Simulation summary

compound	symmetry	case	functional	remark	result	lab value
C1 N1 O2 Sc4	No. 139	Zr_Sc center (next to 1 C, 1 N and 4 O), substituted fraction x = 1/16	DFT (r2SCAN)	-	density of electronic states g(E) within roughly 0.4 eV on either side of the Fermi level 0.206 states/eV per atom	-
C1 Sn1 Y2 (10-10)	No. 194	film 9.3 angstroms in thickness	DFT (r2SCAN)	-	mean NN distance 2.586 angstrom; separation of the film's two opposite outermost atomic planes 8.090 angstrom; separation of the closest pair of atoms 2.343 angstrom	-
cesium strontium bromide	No. 161	-	PBEsol+D3(BJ)	-	calculated band-gap energy 4.56 eV	-
L12 TaIr3	-	Mn_Ta center, substituted fraction x = 1/8	DFT (r2SCAN)	-	density of electronic states g(E) within roughly 0.4 eV on either side of the Fermi level 0.463 states/eV per atom; spin polarization near EF 14.72 %; total magnetic moment per cell 3.881 μ_B; maximum atom-resolved spin moment 3.964 μ_B	-
ZnTe	P6422	Ni substituting for Zn, 1 in 12	MS-PBEl	doubtful: the moment doesn't fit the electron count, so bands are partly filled on this k-mesh	calculated E_gap (HOMO-LUMO) 0.000 eV	-
As1 Ga1 In4 P4 (100)	No. 44	film 6.2 angstroms in thickness	hybrid DFT (HSE06)	-	electron affinity (EA) 4.47 eV	-
Ga2 Pt2 Zn1	No. 164	-	HSE12s	-	density of electronic states g(E) within roughly 0.4 eV on either side of the Fermi level 0.266 states/eV per atom	-
Hg4 O8 S1 Te1	No. 3	-	MACE-MPA-0+D3(BJ) (machine-learned potential)	-	incompressibility 37 GPa	-
Co5 Ge3 (10-11)	No. 193	film 3.7 angstroms in thickness	DFT (r2SCAN)	-	E_vac − EF 4.64 eV	-
Cu1 Sb1 Sr1	No. 194	-	hybrid DFT (HSE06)	-	calculated band-gap energy 0.50 eV	-
Rh4 Sc1	No. 12	-	mBEEF	-	density of electronic states g(E) within roughly 0.4 eV on either side of the Fermi level 0.916 states/eV per atom	-
In2AsSb	I-42d	(110) surface, 8.9 Å film	hybrid DFT (HSE06)	-	calculated minimum direct band gap 1.362 eV	InAs0.50Sb0.50 (alloy, zinc blende, F-43m): band gap 0.11 eV (film, 5 K, magneto-infrared transmission)
Rh5 Si1 Zn4 (110)	No. 123	film 6.2 angstroms in thickness	EV93	-	calculated band-gap energy 0.00 eV	-
C1 N3 Ti4	No. 13	-	optB88-vdW	-	density of electronic states g(E) within roughly 0.4 eV on either side of the Fermi level 0.358 states/eV per atom	-
Ga2 Hf1 Zn2 (001)	No. 63	film 7.7 angstroms in thickness	optPBE-vdW	-	density of electronic states g(E) within roughly 0.2 eV on either side of the Fermi level 0.518 states/eV per atom	-
Fe3 Ge1 Sn1	No. 166	-	DFT (r2SCAN)	doubtful	V/N 15.3 Å³/atom	-